Simulation summary

## cubic ScTaFe₄ (F4̄3m)
GGA-PBE results
largest atomic moment: 1.82 μB
magnetisation: 0.87 T
size of the spin polarisation at Fermi level: 12 %
lead of parallel spins over the best other order: 63 meV per magnetic atom
observed: ScTaFe4 (alloy, P63/mmc): ordered moment 0.38 μB (for Fe, 1.5 K, neutron powder diffraction)

## rhombohedral Sr₄Fe₃ZrO₁₂ (R3̄)
r²SCAN+U results
largest atomic moment: 3.36 μB
magnetisation: 0.58 T
lead of parallel spins over the best other order: 23 meV per magnetic atom

## monoclinic CrVP₂S₆ (C2)
r²SCAN+rVV10 results
remark: the magnetic order is undecided
largest atomic moment: 3.28 μB
magnetisation: 0.00 T
lead of parallel spins over the best other order: -171 meV per magnetic atom

## orthorhombic Ca₂MnO₃ (Fddd)
r²SCAN+U results
largest atomic moment: 4.33 μB
magnetisation: 0.00 T
lead of parallel spins over the best other order: -5 meV per magnetic atom

## rhombohedral SrFeO₃ (R3̄m)
r²SCAN results
largest atomic moment: 3.51 μB
magnetisation: 0.61 T
size of the spin polarisation at Fermi level: 100 %
observed: SrFeO3 (Pm-3m): saturation moment per atom 0.7 μB (in a saturating field, 4 K, pulsed-field magnetization along [111]); SrFeO3 (cubic perovskite, Pm-3m): ordered moment 2.7 μB (for Fe, 77 K, stoichiometric, helical order)

## monoclinic CrVF₅ (C2/c)
r²SCAN results
largest atomic moment: 3.02 μB
magnetisation: 0.00 T
lead of parallel spins over the best other order: -2 meV per magnetic atom
observed: saturation moment per atom 0.123 μB

## rhombohedral Ni₃TeO₆ (R3)
r²SCAN results
remark: the magnetic order is undecided
largest atomic moment: 1.63 μB
magnetisation: 0.00 T
lead of parallel spins over the best other order: -18 meV per magnetic atom
observed: ordered moment 1.93 μB (for Ni, 1.5 K, neutron powder diffraction)

## Heusler Ni₂MnGe
r²SCAN results
largest atomic moment: 3.68 μB
magnetisation: 1.06 T
size of the spin polarisation at Fermi level: 21 %
lead of parallel spins over the best other order: 83 meV per magnetic atom